First-principles data

Q: What does r²SCAN give for In2GeP2 (R3m)?
A: The net magnetic moment μ is 0.0 μB per atom.

Task: estimate the r2SCAN+rVV10 result for CdCl2 (R-3m).
Answer: minimum optical phonon frequency at q = 0 136 cm^-1 and highest optical phonon frequency for q → 0 including the nonanalytic term 238 cm^-1

Q: What does r²SCAN give for Rb4Ta3SbO12 (Pm) (remark: without LO-TO splitting)?
A: The highest optical phonon frequency at Γ is 875 cm^-1.

Task: estimate the r²SCAN result for LaRh3B2 (P6/mmm).
Answer: formation energy per atom -0.7 eV atom⁻¹

Task: estimate the r²SCAN result for Cs2SrP2O7 (C2/c).
Answer: net magnetic moment μ 0.0 μB per atom

Q: What does r²SCAN give for ThRh6As4 (P-6m2)?
A: The net magnetic moment μ is 0.0 μB per atom.

Task: estimate the r2SCAN, from the optical spectrum result for Sn2TaS2 (R3m).
Answer: Drude plasma energy ħω_p 5.48 eV

Q: What does the Bethe-Salpeter equation (on r2SCAN's bands) give for K2NaScO3 (Cmme)?
A: The first bright exciton's total oscillator strength is 0.55 per nm³, the singlet–triplet exchange splitting of the lowest exciton is 108.7 meV, the lowest bright exciton oscillator strength for optimally polarised light is 1.7 per nm³, the BSE-calculated electron–hole binding energy of the lowest-lying spin-singlet exciton is 0.784 eV, the splitting between the lowest singlet and the lowest bright exciton is 97 meV and the energy of the first non-dark singlet exciton relative to the lowest singlet is 97 meV.

Q: What does r2SCAN+rVV10 give for Th2Al (I4/mcm)?
A: The calculated band gap is 0.0 eV.
In the lab, it shows a band gap of 0 eV (C16 (Al2Cu type), a metal, no gap).

Q: What does r2SCAN+rVV10 give for Hg2NI (Fd-3m)?
A: The formation energy per atom is 0.2 eV atom⁻¹.

Task: estimate the r2SCAN, from the Fermi surface result for Li2AgAl (Fm-3m).
Answer: average unscreened plasma frequency 8.09 eV

Q: What does r²SCAN give for NaScGeO4 (Pnma)?
A: The volume per atom is 13 Å³/atom.

Q: What does HSE give for orthorhombic Bi2Se3?
A: The calculated smallest direct gap is 1.53 eV and the calculated fundamental gap including spin–orbit effects is 0.99 eV.
In experiments on Bi2Se3 (layered, ambient-pressure phase, R-3m), the band gap is 0.16 eV (optical). In experiments on Bi2Se3 (tetradymite, R-3m), the band gap is 0.27 eV (298 K).

Task: estimate the r²SCAN result for alpha-PbBiVO5.
Answer: effective hole mass m_h* along the direction of largest mass 3.91 m_0, splitting between the top two valence bands at the VBM 0.26 eV, closest approach in energy of the next band to the lowest conduction band in the vicinity of the CBM 0.07 eV and minimum energy spacing between the highest and second-highest valence bands near the band edge 0.18 eV

Q: What does r2SCAN+D4 give for MoAsTeSe (P-3m1) (remark: or more)?
A: The effective electron mass m_n* in the direction of largest mass is 50 m_0 and the effective hole mass m_h* along the direction of largest mass is 50 m_0.

Task: estimate the PBEsol, for one domain at 0 K result for NaBaPtH5 (Imm2).
Answer: magnitude of the longitudinal piezoelectric coefficient d_33 along c 10.8 pC/N